Simulation summary

Q: What does DFT-PBEsol give for neutral V_In in orthorhombic Sr5Ag2In (space group Fmmm) (32-atom cell, chemical potentials of the pure elements)?
A: The energy of formation is 1.52 eV.

Q: What does DFT (LDA) give for Hf2Ta2TeSe (space group Imma) (remark: doubtful: it includes the strain energy of another functional's geometry)?
A: The formation enthalpy is -0.61 eV atom⁻¹.

Task: estimate the r2SCAN+D3(BJ) result for the (001) surface of cubic CaZrF6 (space group Fm-3m) (12.8 Å film).
Answer: surface energy σ 0.39 J m-2

Q: What does r2SCAN+SOC give for neutral V_Ga (site 1 of 3) in monoclinic Ga3NAsSb (space group Cm) (36 atoms/cell)?
A: The DOS within ~0.4 eV of E_F is 0.165 states/eV per atom.

Task: estimate the r2SCAN+D3(BJ) result for a sheet of Bi2Te3 (space group Pnma) (1 layer).
Answer: average nearest-neighbor distance 2.977 Å, out-of-plane distance between the outermost atoms 6.641 Å, unit cell dimension a 4.371 Å and length of lattice vector b 10.82 Å

Task: estimate the SevenNet-0 (machine-learned potential) result for monoclinic Ta11TiSn2Pb2 (space group C2).
Answer: formation enthalpy 0.05 eV atom⁻¹

Q: What does DFT-PBEsol give for a neutral La interstitial in LaAu10Ag2 (space group P-1) (26-atom cell, from the pure elements)?
A: The energy of formation is 1.60 eV.

Q: What does DFT (r2SCAN) give for tetragonal Ga4AlSb5 (1 0 0) (space group I-4) (19.4 Å thick film)?
A: The calculated minimum direct energy gap is 1.038 eV.
When Al0.2Ga0.8Sb (alloy, F-43m) is measured, the band gap is 0.94 eV (300 K, cast ingot, p-type 8.6e17 to 2.8e18 cm-3, optical).

Q: What does hybrid DFT (HSE06) give for tetragonal ZrPd7As2 (1 0 0) (space group I4/mmm) (6.1 Å thick film)?
A: The calculated VBM–CBM gap is 0.00 eV.

Q: What does HSE12s give for Sn substituting for Ga (site 2 of 2) in ZnGa4Al5 (space group P-1) (1 in 20)?
A: The DOS within ~0.4 eV of E_F is 0.326 states/eV per atom.

Q: What does DFT-PBEsol give for the (110) surface of Ti2RuNiSb2 (space group I-42d) (10.6 Å film)?
A: The electron affinity χ is 4.15 eV.

Task: estimate the DFT (r2SCAN) result for a (1 0 0)-oriented surface of orthorhombic BiCoO3 (bismuth cobaltite) (space group Pnma) (10.9 Å thick film).
Answer: surface energy σ 1.05 J m-2

Q: What does hybrid DFT (HSE06) give for a (110) film of Zr4NbPd3 (about 7 Å thick, with Pt for the outermost Pd)?
A: The E_vac − E_F is 4.02 eV.

Q: What does MACE-MPA-0 (machine-learned potential) give for Sc_Pd (4-fold site) in trigonal Pd2Si (palladium silicide) (space group P31m) (1 of 18 replaced)?
A: The substitutional energy is 0.52 eV.

Task: estimate the hybrid DFT (HSE06) result for the (10-10) surface of WNi2 (space group P6/mmm) (14.0 Å film).
Answer: E_vac − E_F 4.85 eV

Task: estimate the DFT (r2SCAN) result for monoclinic GaAlN2 (space group Cm).
Answer: calculated minimum direct energy gap 3.466 eV

Q: What does DFT (r2SCAN) give for the (001) surface of Ca5Pd2 (space group C2/c) (11.3 Å film)?
A: The E_vac − E_F is 2.91 eV.

Q: What does DFT (r2SCAN) give for monoclinic Co4IrAl5 (space group C2/m)?
A: The DOS within ~0.4 eV of E_F is 0.441 states/eV per atom.

Task: estimate the DFT-PBEsol result for NaInSi2O6 pyroxene.
Answer: atomic volume 11.7 Å^3/atom
In the lab, it shows a volume of 11.59 Å³/atom (diffraction).

Q: What does hybrid DFT (HSE06) give for Sc_V in zircon-type yttrium orthovanadate (1 of 6 replaced)?
A: The calculated largest spacing between adjacent energy levels near the Fermi level is 3.037 eV, the calculated occupied-unoccupied gap is 0.000 eV, the cell spin magnetic moment is 2 μB and the largest local magnetic moment (spin contribution) is 0.428 μB.
Experiment gives undoped YVO4 (zircon, I41/amd) a band gap of 3.8 eV (single crystal, optical absorption and reflectance).

Task: estimate the HSE12s result for Fe_Te (site 3 of 3) in alpha-arsenic tritelluride (1 of 18 replaced).
Answer: calculated largest spacing between adjacent energy levels near the Fermi level 0.382 eV, calculated occupied-unoccupied gap 0.382 eV, cell spin magnetic moment 2 μB and largest local magnetic moment (spin contribution) 3.285 μB
In experiments on undoped As2Te3 (C2/m), the band gap is 1.0 eV (298 K).

Q: What does PET-OMat-S (machine-learned potential) give for neutral V_S (site 2 of 5) in monoclinic Hf3ZrS5Te3 (space group Pm) (24-atom cell, chemical potentials of the pure elements) (remark: doubtful: it includes the strain energy of another functional's geometry)?
A: The energy of formation is 3.60 eV.

Task: estimate the OFR2 result for La2Pd4InAl (space group P-3m1).
Answer: DOS within ~0.4 eV of E_F 0.547 states/eV per atom

Q: What does DFT-PBEsol give for tetragonal Nb5Mo4Fe (1 1 0) (space group P4/mmm) (9.0 Å thick film)?
A: The surface energy σ is 2.74 J m-2.

Q: What does DFT-PBEsol give for Ag_Ta in orthorhombic TaIrSi (space group Pnma) (25% Ag-doped)?
A: The DOS within ~0.4 eV of E_F is 0.528 states/eV per atom.

Task: estimate the hybrid DFT (HSE06) result for monoclinic BaPt4Pd8 (space group C2/m).
Answer: DOS within ~0.4 eV of E_F 0.794 states/eV per atom

Q: What does WC give for cubic NaPb4B3N6 (space group Im-3m) (remark: doubtful: it includes the strain energy of another functional's geometry)?
A: The formation enthalpy is -0.11 eV atom⁻¹.

Task: estimate the PET-OMat-S (machine-learned potential) result for hexagonal Co3Al (space group P-6m2).
Answer: atomic volume 11.6 Å^3/atom

Task: estimate the RS-DDH result for δ′-strontium metasilicate.
Answer: calculated largest spacing between adjacent energy levels near the Fermi level 8.154 eV and calculated occupied-unoccupied gap 8.154 eV

Q: What does DFT (r2SCAN) give for Si substituting for P (next to 1 P) in Ba5P4 (space group Cmce) (1 in 16)?
A: The cell spin magnetic moment is 1 μB and the largest local magnetic moment (spin contribution) is 0.186 μB.

Task: estimate the hybrid DFT (HSE06) result for hexagonal Ba5Zn6 (space group P-6m2).
Answer: calculated VBM–CBM gap 0.00 eV

Q: What does hybrid DFT (HSE06) give for neutral Rh_Mn in tetragonal Hf2MnRh (space group P4/mmm) (32 atoms/cell)?
A: The DOS within ~0.4 eV of E_F is 0.290 states/eV per atom.